Compound  Symmetry  System  Method  Remark  Result  experiment
tetragonal CaSc2F8  I-42m  -  r2SCAN  -  cell volume per atom 13.1 Å³ per atom  -
pyrochlore Y2V2O7  -  -  r²SCAN+U  -  site magnetic moment (max.) 0.85 μ_B; μ_0M_s 0.19 T; energy advantage of parallel spin alignment over the best alternative arrangement 6 meV per magnetic atom  -
HgZn2Se3  Cc  -  G0W0@HSE06  -  lowest direct QP gap from one-shot GW starting from HSE06 1.77 eV; excess of the smallest direct quasiparticle bandgap over the fundamental one in one-shot GW from HSE06 0.00 eV  -
MgInAlTe4  I-4  -  r²SCAN+rVV10  -  cell volume per atom 33.4 Å³ per atom  -
rhombohedral CaTaN2  R-3m  -  r2SCAN  -  G-modulus 158 GPa; Young's modulus (Y) 380 GPa  -
pyrochlore Lu2V2O7  -  -  r²SCAN+DMFT at 600 K  -  magnetic-ion character at the poorer band edge in DMFT, set to 0 if gapless or if a wide band determines the gap 85 %  -
tetragonal CdSnSb2  I-42d  (3 1 2) face  r2SCAN  -  surface energy 0.50 J/m^2  -
monoclinic K2SnTe4  P2_1/c  -  HSEsol  -  computed E_g^dir 1.72 eV; mass density 4.29 g/cm3; E_hull (compound itself excluded from the hull) 28 meV atom⁻¹  -
tetragonal SrGeN  P4/nmm  -  r2SCAN  -  mass density 5.19 g/cm3; E_hull (compound itself excluded from the hull) 56 meV atom⁻¹; cohesive energy per atom 4.17 eV/atom; total DOS at the Fermi energy 0.20 per eV per atom  -
chalcopyrite CuGaSe2  I-42d  -  r2SCAN  -  G-modulus 32 GPa; Young's modulus (Y) 84 GPa  -
cubic ordered Ge0.125Si0.875  P-43m  (1 1 1) face  r²SCAN+rVV10  may be polar  surface energy 1.75 J/m^2  -
orthorhombic SmCrS3  Pnma  -  r2SCAN  4f moments left out  total magnetic moment per atom 0.00 Bohr magnetons per atom  -
Ba3Ti4O9  C2  -  r²SCAN+U  -  cell volume per atom 13.5 Å³ per atom  -
Sr3RuO6  R-3  -  r²SCAN+U  -  bulk modulus 99 GPa  -
hexagonal Sc2Al  P6_3/mmc  -  revTPSS  -  cell volume per atom 20.9 Å³ per atom  -
spinel ZnIn2O4  Fd-3m  -  HSE06  -  computed band gap E_g 2.98 eV  -
hexagonal Zr2TcAl3  P6_3/mmc  (11-20) face  r2SCAN  -  surface energy 1.96 J/m^2  -
rhombohedral ordered PbTe0.5Se0.5  R-3m  -  HSE06  -  computed E_g^dir 1.00 eV  PbTe0.5Se0.5 (alloy, Fm-3m): band gap 0.3 eV (300 K, optical gap)
orthorhombic Al2Te2Se  Imm2  -  r2SCAN  -  mass density 4.21 g/cm3; E_hull (compound itself excluded from the hull) 28 meV atom⁻¹; cohesive energy per atom 3.54 eV/atom  -
cubic Mg3NiO4  Pm-3m  -  r²SCAN+U+rVV10  -  site magnetic moment (max.) 1.64 μ_B; μ_0M_s 0.00 T; energy advantage of parallel spin alignment over the best alternative arrangement -141 meV per magnetic atom  -
tetragonal LaC2  I4/mmm  -  r2SCAN  -  mass density 5.26 g/cm3; E_hull (compound itself excluded from the hull) -16 meV atom⁻¹; cohesive energy per atom 6.71 eV/atom; total DOS at the Fermi energy 0.33 per eV per atom  density 5.29 g/cm³ (tetragonal, 298 K)
tetragonal Ag2ZnSiTe4  I-4  -  DD-r²SCANH with spin-orbit coupling  -  excess of the smallest direct bandgap over the fundamental bandgap at the DD-r2SCANH level 0.00 eV  -
monoclinic S2N2  P2_1/c  -  HSE06  -  computed E_g^dir 3.89 eV  -
ZrFe6Ge4  R-3m  -  r2SCAN  -  total magnetic moment per atom 0.00 Bohr magnetons per atom  -